{"compound": "NbMo2CN2", "space_group": "P-6m2", "system": "-1% biaxial strain in the (11-20) plane", "method": "PET-OMat-S (machine-learned potential)", "mean atomic volume [A^3/atom]": 10}
{"compound": "zinc-blende SiGe", "system": "+1.2% biaxial strain in the (110) plane", "method": "PET-MAD-S 1.6 (machine-learned potential)", "ΔE vs. the undeformed cell [meV/atom]": 3.466, "average in-plane normal stress (+ tensile, − compressive) [GPa]": 2.042}
{"compound": "W2SSe3", "space_group": "C2/m", "system": "+3% biaxial strain in the (100) plane", "method": "HSE06@PBE", "calculated lowest direct band-gap energy E_dir [eV]": 1.734}
{"compound": "wurtzite cadmium sulfide", "measured": "a = 4.136, c = 6.713 Å (hexagonal), density = 4.82 g/cm³ (greenockite, hexagonal)", "method": "PBE", "unit-cell edge length a [angstrom]": 4.200, "unit-cell edge length c [angstrom]": 6.836, "theoretical density [g/cm³]": 4.594, "average nearest-neighbour interatomic distance [angstrom]": 2.568}
{"compound": "HAlO2", "system": "sheet, +1.2% uniaxial strain in its plane, at right angles to a shortest lattice vector", "method": "HSEsol", "remark": "doubtful: the run may have ended in a false, metastable or unconverged electronic or spin state", "calculated lowest direct band-gap energy E_dir [eV]": 5.865}
{"compound": "Sb₃AlPAs₃", "space_group": "Pm", "method": "SCAN", "density of electronic states g(E) within roughly 0.2 eV on either side of the Fermi level [states/eV per atom]": 0.184}
{"compound": "Al₂PAs", "space_group": "P3m1", "system": "-1% uniaxial strain along [0001]", "method": "LDA", "calculated energy band gap [eV]": 1.6}
{"compound": "Sn₂Sb₂Se₅", "space_group": "Cm", "system": "+0.8% biaxial strain in the (001) plane", "method": "PBEsol", "unit-cell edge length a [angstrom]": 13.10, "lattice parameter b [angstrom]": 5.857, "unit-cell edge length c [angstrom]": 9.242, "theoretical density [g/cm³]": 5.829, "average nearest-neighbour interatomic distance [angstrom]": 2.773, "shortest bond length from Se to its first coordination sphere [angstrom]": 2.730}
{"compound": "CdHgSeTe", "space_group": "Pmm2", "system": "-2% biaxial strain in the (001) plane", "method": "PBE", "calculated energy band gap [eV]": 0.0}
{"compound": "VWO5", "space_group": "Amm2", "method": "r2SCAN", "remark": "doubtful: it includes the strain energy of another functional's geometry", "formation energy per atom [eV per atom]": -2.4}
{"compound": "Mg₂ZnO₃", "space_group": "P3̄m1", "system": "-1% uniaxial strain along [0001]", "method": "GW (G0W0@PBE)", "calculated energy band gap [eV]": 5.1}
{"compound": "PbOS", "space_group": "P4/nmm", "method": "r2SCAN", "calculated energy band gap [eV]": 0.0}
{"compound": "RbKPtI₆", "space_group": "F4̄3m", "method": "PBEsol", "calculated lowest direct band-gap energy E_dir [eV]": 0.232}
{"compound": "Ti₄NbN₅", "space_group": "C2/m", "method": "GFN1-xTB (tight binding)", "Hill-averaged shear modulus G_H [GPa]": 120.7, "polycrystalline Young's modulus (Hill) [GPa]": 309.6, "VRH Poisson's ratio": 0.283, "isotropic aggregate V_P [km s⁻¹]": 7.612, "aggregate shear-wave velocity V_S [km s⁻¹]": 4.190, "elastic-constant Debye temperature T_D [K]": 679.6}
{"compound": "MoN", "space_group": "P63/mmc", "system": "+1.6% biaxial strain in the (10-10) plane", "measured": "unstrained MoN (hexagonal): density = 9.18 g/cm³ (theoretical density)", "method": "PBE", "unit-cell edge length c [angstrom]": 11.58, "theoretical density [g/cm³]": 8.857, "average nearest-neighbour interatomic distance [angstrom]": 2.170, "shortest bond length from Mo to its first coordination sphere [angstrom]": 2.150, "distance from molybdenum to the furthest atom in its first coordination sphere [angstrom]": 2.239, "out-of-plane strain ε_⊥ for the (101̄0) orientation [%]": -1.030}
{"compound": "Ir₂Si", "space_group": "P6₃/mmc", "system": "at 20 GPa", "method": "r2SCAN", "remark": "without LO-TO splitting", "maximum zone-center phonon frequency (no LO-TO splitting) [1/cm]": 402}
{"compound": "α-Ti", "space_group": "P63/mmc", "system": "-0.8% biaxial strain in the (10-10) plane", "measured": "unstrained Ti (P63/mmc): volume = 17.66 Å³/atom (diffraction)", "method": "LDA", "mean atomic volume [A^3/atom]": 16}
{"compound": "FeNiO2", "space_group": "C2/m", "system": "-0.75% uniaxial strain along [010]", "method": "PBEsol", "maximum atom-resolved spin moment [μ_B]": 3.300, "ΔE vs. the undeformed cell [meV/atom]": 0.141, "axial stress under uniaxial loading (tensile positive) [GPa]": -0.975}
{"compound": "MgHgSeTe", "space_group": "R3m", "method": "PBE+D3", "formation energy per atom [eV per atom]": -0.7}
{"compound": "NbPSe", "space_group": "Immm", "system": "+3% uniaxial strain along [010], other dimensions held", "method": "PBEsol", "average nearest-neighbour interatomic distance [angstrom]": 2.571, "shortest bond length from P to its first coordination sphere [angstrom]": 2.396, "distance from phosphorus to the furthest atom in its first coordination sphere [angstrom]": 2.585}
{"compound": "Cs₂LiGdCl₆ elpasolite", "method": "PBE+U", "mean atomic volume [A^3/atom]": 30}
{"compound": "InAl₅P₂As₄", "space_group": "Pmm2", "system": "+1.2% biaxial strain in the (010) plane", "method": "PBEsol", "unit-cell edge length a [angstrom]": 4.060, "lattice parameter b [angstrom]": 3.989, "unit-cell edge length c [angstrom]": 17.23, "theoretical density [g/cm³]": 3.639, "average nearest-neighbour interatomic distance [angstrom]": 2.449, "shortest bond length from In to its first coordination sphere [angstrom]": 2.538}
{"compound": "CsAgF₃", "space_group": "I4/mcm", "system": "+2.4% biaxial strain in the (001) plane", "method": "WC", "density of electronic states g(E) within roughly 0.2 eV on either side of the Fermi level [states/eV per atom]": 0.212, "ΔE vs. the undeformed cell [meV/atom]": 1.849, "average in-plane normal stress (+ tensile, − compressive) [GPa]": 0.984}
{"compound": "YGaP₂", "space_group": "P3m1", "method": "PBEsol", "theoretical density [g/cm³]": 3.643, "average nearest-neighbour interatomic distance [angstrom]": 2.450, "unit-cell edge length a [angstrom]": 4.074, "unit-cell edge length c [angstrom]": 6.997, "mean Y-site bond distance (CN = 4) [angstrom]": 2.653}
{"compound": "Y3Mn13C2", "space_group": "P6/mmm", "method": "PBE", "maximum atom-resolved spin moment [μ_B]": 1.790}
{"compound": "TiZr2Ta5Si4", "space_group": "Cmm2", "method": "PBEsol", "mean atomic volume [A^3/atom]": 16}
{"compound": "Ge₅S₃Te₂", "space_group": "R3̄m", "method": "PBEsol", "mean atomic volume [A^3/atom]": 22}
{"compound": "Cd2MgSe3", "space_group": "P3m1", "system": "+4.5% uniaxial strain along [1-100]", "method": "PBEsol", "average lateral strain [%]": -1.592}
{"compound": "SrGa₂In₂", "space_group": "Imm2", "system": "-2.4% biaxial strain in the (010) plane", "method": "SevenNet-l3i5 (machine-learned potential)", "mean atomic volume [A^3/atom]": 26}
{"compound": "FePtNi6", "space_group": "Pmm2", "method": "MACE-MPA-0 (machine-learned potential)", "formation energy per atom [eV per atom]": -0.1}
{"compound": "W₃Mo₂", "space_group": "Fmmm", "method": "SevenNet-l3i5 (machine-learned potential)", "formation energy per atom [eV per atom]": 0.0}
{"compound": "In6NP3Sb2", "space_group": "P3m1", "system": "-2.4% uniaxial strain along [1-100]", "method": "PET-OMat-S (machine-learned potential)", "ΔE vs. the undeformed cell [meV/atom]": 2.628, "axial stress under uniaxial loading (tensile positive) [GPa]": -1.270}